DFT results

Formula	Space group	Case	Functional	Volume per atom [Å³ per atom]	experimental value
ReOF4	C2/c	-	rVV10	14	volume 14.83 Å³/atom (diffraction)
W2B	I4/mcm	at a pressure of 9 GPa	DFT-PBEsol	12	W2B (I4/mcm) at ambient pressure: volume 12.26 Å³/atom (diffraction)